Q: What does GGA-PBEsol give for trigonal Cu2InAlO4(10-10) (No. 164) (thickness t = 5.3 Å)?
A: The ionization energy is 5.04 eV.

Q: What does revPBE give for the (11-20) surface of In3AsSb2 (P3m1) (9.0 Å film)?
A: The ionization energy is 4.45 eV.

Q: What does GGA-PBEsol give for monoclinic HfSnO4(001) (No. 14) (thickness t = 5.4 Å)?
A: The ionization energy is 6.89 eV.

Task: estimate the GGA-PBE result for trigonal Al5InN6(10-10) (No. 157) (thickness t = 14.4 Å).
Answer: ionization energy 6.01 eV

Q: What does LDA give for scheelite-type RbTcO4(001) (No. 88) (thickness t = 9.8 Å)?
A: The ionization energy is 7.82 eV.

Task: estimate the GGA-PBEsol result for tetragonal Cd2MgSe3(100) (No. 119) (thickness t = 10.7 Å).
Answer: ionization energy 5.84 eV

Task: estimate the HSE06@PBE result for trigonal HgZnS2(11-20) (No. 156) (thickness t = 7.9 Å).
Answer: ionization energy 6.59 eV

Q: What does PBE+D3(BJ) give for a two-dimensional crystal of berndtite (SnS2) (No. 164) (4-layer stack)?
A: The ionization energy is 6.62 eV.
As measured, SnS2 (P-3m1) has an ionisation energy of 6.44 eV (single crystal, 300 K, slight surface contamination, possible band bending, XPS).

Q: What does GGA-PBEsol give for Ge(110) (H-passivated thin film, t = 6.0 Å)?
A: The ionization energy is 4.56 eV.

Task: estimate the HSE06@PBE result for the (11-20) surface of Sn2SeTe (R-3m) (8.7 Å film).
Answer: ionization energy 4.79 eV

Task: estimate the LDA result for a sheet of Ge2SSe (Pm) (1 layer).
Answer: ionization energy 4.87 eV
When Ge2SSe (alloy, Pnma) is measured, the ionisation energy is 5.6 eV (XPS).

Q: What does PW91 give for orthorhombic In2GaSb3(010) (No. 44) (thickness t = 13.8 Å)?
A: The ionization energy is 4.35 eV.

Task: estimate the GGA-PBE result for the (100) surface of In5AsSb4 (I-4m2) (4.7 Å film).
Answer: ionization energy 4.81 eV

Task: estimate the PBE+D3(BJ) result for a sheet of CaH2O2 (P-3m1) (3 layers).
Answer: ionization energy 4.80 eV

Q: What does GGA-PBE give for trigonal ScAlN2(11-20) (No. 156) (thickness t = 8.3 Å)?
A: The ionization energy is 4.27 eV.

Task: estimate the r²SCAN result for TiO2-B(001) (thickness t = 18.8 Å).
Answer: ionization energy 7.22 eV
In experiments on TiO2 (P42/mnm), the ionisation energy is 7.36 eV (single crystal, (001) face, photoelectron spectroscopy).

Task: estimate the r²SCAN result for monoclinic Ge2BiSbTe5(010) (No. 8) (thickness t = 6.1 Å).
Answer: ionization energy 4.71 eV

Task: estimate the LDA result for a sheet of BiInSe3 (R3m) (1 layer) (remark: doubtful).
Answer: ionization energy 5.93 eV

Q: What does TPSS give for cubic In2PAs(001) (No. 198) (thickness t = 11.1 Å)?
A: The ionization energy is 4.91 eV.

Q: What does LAK give for the (010) surface of HfZrO4 (P21/m) (7.1 Å film)?
A: The ionization energy is 6.17 eV.

Task: estimate the HSE06@PBE result for a two-dimensional crystal of trigonal WSSe (No. 164) (5-layer stack) (remark: doubtful).
Answer: ionization energy 4.65 eV

Task: estimate the GGA-PBE result for monoclinic CaV2O6(110) (No. 12) (thickness t = 10.3 Å).
Answer: ionization energy 7.37 eV

Q: What does GGA-PBE give for monoclinic Pb6SSe5(010) (No. 12) (thickness t = 19.7 Å)?
A: The ionization energy is 4.54 eV.

Task: estimate the GGA-PBEsol result for trigonal Na2PdC2(11-20) (No. 164) (thickness t = 4.5 Å).
Answer: ionization energy 3.17 eV

Q: What does r²SCAN+rVV10 give for trigonal InGaAlAs3(11-20) (No. 156) (thickness t = 6.2 Å)?
A: The ionization energy is 5.34 eV.

Q: What does GGA-PBEsol give for rhombohedral MgSiN2(11-20) (No. 160) (thickness t = 7.7 Å)?
A: The ionization energy is 4.84 eV.

Q: What does PBEsol+D3(BJ) give for a two-dimensional crystal of rhombohedral Tl2O (No. 166) (2-layer stack)?
A: The ionization energy is 4.63 eV.

Q: What does HSEsol give for a sheet of AuI (P42/ncm) (1 layer)?
A: The ionization energy is 5.57 eV.

Q: What does GGA-PBE give for the (100) surface of SiGeO4 (P21) (4.4 Å film)?
A: The ionization energy is 8.33 eV.

Q: What does GGA-PBE give for trigonal SnSi3C2Ge2(11-20) (No. 156) (thickness t = 3.6 Å)?
A: The ionization energy is 4.67 eV.

Q: What does LAK give for 2H-AlP(10-10) (thickness t = 16.8 Å)?
A: The ionization energy is 6.09 eV.

Q: What does GGA-PBE give for rhombohedral Cd5S3Se2(11-20) (No. 160) (thickness t = 8.5 Å)?
A: The ionization energy is 5.89 eV.